Calculated properties

formula & space group & system & functional & remark & result & experiment \\
\hline
Pt2NiCu3 & P-3m1, trigonal & - & GGA-PBEsol & - & density of states N(E) averaged over approximately EF ± 0.2 eV 0.846 states/eV per atom; spin polarization near the Fermi level -51.34 %; largest local spin magnetic moment μ_spin 0.721 μB & - \\
CuPt-ordered In0.5Ga0.5P & R3m, rhombohedral & +0.5% uniaxial strain along [0001] & GGA-PBEsol & - & hole conductivity effective mass (directional harmonic mean) 0.155 m_0; E_strain 0.211 meV/atom; uniaxial stress σ (positive in tension) 0.658 GPa & - \\
Ru3PtNi3Ge4 & P3m1, trigonal & -2.25% biaxial strain in the (0001) plane & GGA-PBEsol & - & lattice parameter along the a axis 3.919 Å; lattice constant c 11.15 Å; density 10.80 g/cm^3; average nearest-neighbor distance 2.392 Å; shortest Ge–neighbor distance in the first coordination shell 2.265 Å; longest Ge bond length in the first coordination shell 2.799 Å & - \\
CuPt-ordered In0.5Al0.5P & - & - & GGA-PBEsol & - & ΔHf -0.37 eV per atom & - \\
R-Nb2O5 & - & -2% biaxial strain in the (001) plane & LDA & - & theoretical energy gap 2.06 eV & unstrained Nb2O5 (phase not stated): band gap 3.4 eV (approximate) \\
ZrTiVN & P-6m2, hexagonal & - & vdW-DF2 & - & density of states N(E) averaged over approximately EF ± 0.2 eV 1.210 states/eV per atom & - \\
HfSnSi2O8 & I-4m2 & +3% biaxial strain in the (110) plane, other dimensions held & GGA-PBE & doubtful & E_strain 27.37 meV/atom & - \\
wurtzite GaN & P63mc, hexagonal & -0.75% biaxial strain in the (0001) plane & GGA-PBEsol & - & softest optical mode frequency at q = 0 (negative if unstable) 136.1 1/cm; orientationally averaged electronic relative permittivity εr,∞ 5.783; long-wavelength index of refraction (isotropic average) 2.405 & unstrained GaN (P63mc): electronic permittivity 5.35, refractive index 2.5 (298 K) \\
SnGeO4 & Pmn21 & - & HSE06@PBE & - & theoretical energy gap 2.37 eV & - \\
Al3NPAs & P3m1, trigonal & - & PET-MAD-S 1.6 (machine-learned potential) & - & c44 45.20 GPa; νH 0.291; calculated Vickers hardness (empirical relation) 6.947 GPa; longitudinal acoustic velocity (polycrystalline average) 7.032 km/s; isotropic aggregate VS 3.818 km/s; Debye temperature ΘD from the average sound velocity 487.4 K & - \\
Mo4FeCoB4 & P4/m, tetragonal & - & LDA & - & density of states N(E) averaged over approximately EF ± 0.2 eV 0.596 states/eV per atom; spin polarization near the Fermi level -13.44 %; largest local spin magnetic moment μ_spin 2.016 μB & - \\
Be4TiV & F-43m, cubic & +1.6% biaxial strain in the (110) plane & GGA-PBEsol & - & density 3.539 g/cm^3; average nearest-neighbor distance 2.340 Å; shortest V–neighbor distance in the first coordination shell 2.597 Å; longest V bond length in the first coordination shell 2.768 Å; strain perpendicular to the (110) plane -0.759 % & - \\
Fe3N4 & Fd-3m, cubic & - & GGA-PBEsol & - & density of states N(E) averaged over approximately EF ± 0.4 eV 0.697 states/eV per atom; spin polarization near the Fermi level -26.09 %; largest local spin magnetic moment μ_spin 1.488 μB & - \\
Ga3B3N5As & Cm, monoclinic & +0.8% uniaxial strain along [100] & GGA-PBEsol & - & theoretical minimum vertical band gap 0.514 eV & - \\
D8m Mo5Si3 & - & - & GGA-PBE & - & mean atomic volume 14.4 Å³/atom & volume 14.17 Å³/atom (diffraction) \\
ordered Ta0.5Nb0.5C & R-3m, rhombohedral & +0.75% uniaxial strain along [0001] & GGA-PBEsol & - & lattice parameter along the a axis 3.136 Å; lattice constant c 15.53 Å; density 11.22 g/cm^3; average nearest-neighbor distance 2.220 Å; shortest Nb–neighbor distance in the first coordination shell 2.236 Å; longest Nb bond length in the first coordination shell 2.236 Å & - \\